Computed values

- B₂CoPt (I4̄m2, tetragonal): GGA-PBE cell parameter a 3.168 Å, lattice parameter c 14.99 Å, ρ_calc 12.17 g/cm^3, average nearest-neighbor distance ⟨d_NN⟩ 1.996 Å, shortest Pt–neighbor distance in the first coordination shell 2.306 Å, longest Pt–X distance (X = first-shell neighbor) 2.815 Å
- rock-salt AgCl (Fm-3m): r²SCAN cell parameter a 5.541 Å, ρ_calc 5.596 g/cm^3, average nearest-neighbor distance ⟨d_NN⟩ 2.771 Å [experimental value: a = 5.514 Å (single crystal), density = 5.56 g/cm³ (face centered cubic)]
- ordered Mg₀.₂₅Zn₀.₇₅O (Cm, monoclinic): r²SCAN cell parameter a 11.80 Å, lattice parameter b 3.254 Å, lattice parameter c 5.615 Å, ρ_calc 4.982 g/cm^3, average nearest-neighbor distance ⟨d_NN⟩ 1.968 Å, lattice parameter β (conventional cell) 118.4 °
- Pt₃Se₈V (P3̄m1, trigonal), +2% strain applied along the [11̄00] axis: PBE+D3(BJ) cell parameter a 7.518 Å, lattice parameter c 4.990 Å, ρ_calc 8.738 g/cm^3, average nearest-neighbor distance ⟨d_NN⟩ 2.520 Å, shortest Pt–neighbor distance in the first coordination shell 2.507 Å, longest Pt–X distance (X = first-shell neighbor) 2.543 Å
- SiO2 (Fd-3m): GGA-PBEsol cell parameter a 7.430 Å, ρ_calc 1.946 g/cm^3, average nearest-neighbor distance ⟨d_NN⟩ 1.609 Å, shortest Si–neighbor distance in the first coordination shell 1.609 Å, longest Si–X distance (X = first-shell neighbor) 1.609 Å [experimental value: a = 7.16 Å (α-cristobalite (cubic), high-temperature cubic form), density = 2.2 g/cm³ (β-cristobalite, high-temperature form)]
- MnSO4 (Cmcm), no spin: r²SCAN (remark: doubtful) cell parameter a 5.298 Å, lattice parameter b 8.054 Å [experimental value: MnSO4 (Cmcm): a = 5.267, b = 8.046, c = 6.848 Å (diffraction, on the paper's own axes)]
- Tl2PdCl4 (P4/mmm): GGA-PBE cell parameter a 7.247 Å, lattice parameter c 4.309 Å, ρ_calc 4.821 g/cm^3, average nearest-neighbor distance ⟨d_NN⟩ 2.623 Å [experimental value: a = 7.163, c = 4.282 Å (diffraction)]
- CoCu₂Se₄Sn (Fmm2, orthorhombic), +1.5% strain applied along the [001] axis: GGA-PBEsol cell parameter a 7.874 Å, lattice parameter b 7.923 Å, lattice parameter c 11.22 Å, ρ_calc 5.888 g/cm^3, average nearest-neighbor distance ⟨d_NN⟩ 2.373 Å, shortest Sn–neighbor distance in the first coordination shell 2.633 Å [experimental value: unstrained CoCu2Se4Sn (tetragonal, I-42m): density = 5.6699 g/cm³ (calculated from X-ray cell)]
- GaAlNP (P3m1): GGA-PBEsol cell parameter a 3.457 Å, lattice parameter c 5.808 Å, ρ_calc 3.913 g/cm^3, average nearest-neighbor distance ⟨d_NN⟩ 2.057 Å, shortest Al–neighbor distance in the first coordination shell 2.044 Å, longest Al–X distance (X = first-shell neighbor) 2.044 Å
- Al₂NbRu₄Ti (P4/mmm, tetragonal): r²SCAN cell parameter a 4.316 Å, lattice parameter c 6.108 Å, ρ_calc 8.741 g/cm^3, average nearest-neighbor distance ⟨d_NN⟩ 2.640 Å, shortest Al–neighbor distance in the first coordination shell 2.636 Å, longest Al–X distance (X = first-shell neighbor) 2.652 Å
- GaO₈P₂Sc (P4̄, tetragonal), (001) plane strained biaxially by -1%: GGA-PBEsol cell parameter a 5.119 Å, lattice parameter c 7.768 Å, ρ_calc 2.485 g/cm^3, average nearest-neighbor distance ⟨d_NN⟩ 1.599 Å, shortest Sc–neighbor distance in the first coordination shell 1.954 Å, longest Sc–X distance (X = first-shell neighbor) 1.954 Å
- FMnO₃V (Cmcm, orthorhombic): PBE+U cell parameter a 6.410 Å, lattice parameter b 7.331 Å, lattice parameter c 5.849 Å
- pyrite-type O₂Sn, (111) plane strained biaxially by +2%: GGA-PBE cell parameter a 5.219 Å, ρ_calc 7.049 g/cm^3, average nearest-neighbor distance ⟨d_NN⟩ 2.113 Å, shortest O–neighbor distance in the first coordination shell 2.100 Å, longest O–X distance (X = first-shell neighbor) 2.155 Å, strain along the (111) plane normal -1.508 % [experimental value: unstrained O2Sn (tetragonal, P42/mnm): density = 6950 kg/m³ (293 K)]
- CsGaOSe (Pmm2, orthorhombic), P = 1 GPa: GGA-PBEsol cell parameter a 3.386 Å, lattice parameter b 3.984 Å, lattice parameter c 7.233 Å, ρ_calc 5.064 g/cm^3, average nearest-neighbor distance ⟨d_NN⟩ 2.275 Å, shortest O–neighbor distance in the first coordination shell 1.948 Å
- CdMgSTe (R3m, rhombohedral): GGA-PBE cell parameter a 4.349 Å, lattice parameter c 21.57 Å, ρ_calc 4.180 g/cm^3, average nearest-neighbor distance ⟨d_NN⟩ 2.627 Å, shortest Te–neighbor distance in the first coordination shell 2.786 Å, longest Te–X distance (X = first-shell neighbor) 2.824 Å
- AsIn₅NP₃ (Cm, monoclinic): GGA-PBE cell parameter a 21.52 Å, lattice parameter b 4.108 Å, lattice parameter c 5.773 Å, ρ_calc 5.106 g/cm^3, average nearest-neighbor distance ⟨d_NN⟩ 2.439 Å, lattice parameter β (conventional cell) 105.6 °